Compound & Space group & System & Functional & Remark & Result & experimental value \\
\hline
SrIr₂P₂ & P3₂21 & - & HSE06 & - & heat of formation -1.1 eV per atom & - \\
Rb4H4TeSSe2 & Cm & on the lattice of Cs4H4TeSSe2 & PBEsol & - & min. optical phonon freq. at Γ (imag. as negative) 21.58 1/cm; mean high-frequency relative permittivity 3.014; n_∞ (orientational average) 1.736 & - \\
Ba₃Ca₃Bi₂SbH₃ & R32 & - & HSE03 & - & min. optical phonon freq. at Γ (imag. as negative) 37.67 1/cm & - \\
RuB & P6̄m2 & +2% (101̄0) biaxial strain & PET-OMAD-S (machine-learned potential) & - & atomic volume 10 Å^3/atom & - \\
SrBeSbH & P3m1 & +3% uniaxial deformation along [0001] & SOGGA11 & without LO-TO splitting & highest optical phonon frequency at Γ 1404 1/cm & - \\
Ba₃V₂O₈ & R3̄m & - & HSE06 & - & cell length a 5.806 angstrom; c 21.26 angstrom; density ρ 5.153 g/cm^3; average nearest-neighbor distance 1.918 angstrom; mean bond length at the Ba site for 6-fold coordination 2.810 angstrom & a = 5.773, c = 21.339 Å (diffraction), density 5.14 g/cm³ (hexagonal, 298 K) \\
Nb₂CoIr₃ & R3̄m & - & r2SCAN & doubtful & min. optical phonon freq. at Γ (imag. as negative) -204.4 1/cm & - \\
MoGeSi & I4mm & - & PBEsol & - & density of states N(E) averaged over approximately E_F ± 0.2 eV 0.127 states/eV per atom; G_Hill 161.3 GPa; Young's modulus E in the Hill approximation 380.6 GPa; second-order elastic constant C11 364.9 GPa; second-order elastic constant C12 123.9 GPa; second-order elastic constant C13 94.74 GPa & - \\